Calculated properties

At the PBE+D3(BJ) level, chlorine incorporated on the sulfur sublattice (Cl$_{\mathrm{S}}$) (site 4 of 4) in orthorhombic Re1 S8 W3 (No. 25) (dopant: Cl, 6.25%) shows a cell length a of 3.141 Å, a b of 12.41 Å, a cell length c of 5.438 Å, a doped-site bond distance d$_{avg}$, averaged over the 3 nearest neighbours of 2.672 Å and an atomic volume change ΔΩ/Ω$_{0}$ of 1.968 %. At the PBE level, epsilon-Ag3Sn (Pmmn) shows a V/N of 19.4 Å3/atom. Experimentally, Ag3Sn (Pmmn) has a volume of 18.49 Å³/atom (diffraction). According to PBE, a (11$\bar{2}$0)-oriented surface of rhombohedral As5 Ga3 In2 (No. 160) (8.2-Å-thick slab) has an EA of 3.73 eV. At the PBE0@PBE level, a (110)-oriented surface of 3C-SiC (No. 216) (slab thickness 6.2 Å, H-passivated) shows a theoretical electronic band gap of 4.08 eV. Experimentally, bulk SiC (3C, F-43m) has a band gap of 2.2 eV (bulk).